First-principles data

CoMnO2F2 (Cmmm, No. 65); HSE06 (remark: not the ground state; doubtful); calculated energy band gap: 0.77 eV
huanzalaite (MgWO4), +1% isotropic strain within the (001) plane; QSGW; calculated energy band gap: 6.28 eV [measured: unstrained MgWO4 (P2/c): band gap = 4.95 eV (77 K, excitation threshold of thermally stimulated luminescence)]